DFT results

formula, symmetry, case, functional, cell volume per atom [Å³/atom], experiment
GaPtLaN, P4/nmm, -, HSE, 17.6, -
CdK2FCl3, Immm, -, GGA-PBEsol, 25.6, -
silicon tetrachloride (SiCl4), C2/c, under an applied pressure of 3 GPa, rVV10, 22.8, -
bcc copper, -, -, MEAM (force field), 11.6, "Cu (Fm-3m): volume 11.49 Å³/atom (180 K, diffraction)"
Hg3Se2S, Cm, -, vdW-DF-C09, 28.2, -
AgIn3Au2, P-4m2, -, GGA-PBEsol, 22.3, -
ZrTaGa, Imma, -, r²SCAN, 18.8, -
CuCdSi, F-43m, -, r2SCAN+D3(BJ), 17.3, -
Be3HgS2Se2, Pmm2, -, LAK, 18.9, -
zinc blende gallium arsenide, F-43m, uniaxial strain ∥ [111]: +2.4%, HSE, 23.2, unstrained GaAs (F-43m): volume 22.59 Å³/atom (diffraction)
InZn2Hf3, P4/mmm, uniaxial strain ∥ [001]: -0.5%, HSE, 19.2, -
marcasite-type nickel diselenide, Pnnm, -, r2SCAN+rVV10, 17.6, NiSe2 (Pa-3): volume 17.65 Å³/atom (diffraction)
Sn4Co, Ccce, -, AM05, 21.5, -
GeSi7, P-43m, -, Tersoff (force field), 20.3, -
Sn2TiO6, P-31m, -, GGA-PBEsol, 11.3, -
Al4N2PAs, R3m, -, r²SCAN, 15.5, -
Cu3Si, Pmm2, -, HSE, 12.1, -
ScSi2TaO8, I-4m2, -, r²SCAN, 10.4, -
Nb5Ti, C2/m, -, GGA-PBEsol, 17.3, -
α-cristobalite germania, -, "(100) biaxial strain, ε = -1.5%", r²SCAN, 14.3, unstrained GeO2 (P42/mnm): volume 9.23 Å³/atom (diffraction)
Cu6Ni4ZrHf, Immm, -, HSE, 13.3, -
BaLi2P2, I4/mmm, -, PET-MAD-S 1.6 (machine-learned potential), 19.9, -
RhLi2Sb, F-43m, -, SevenNet-0 (machine-learned potential), 15.5, -
P2Te2SeS, P-1, -, GGA-PBEsol, 24.8, -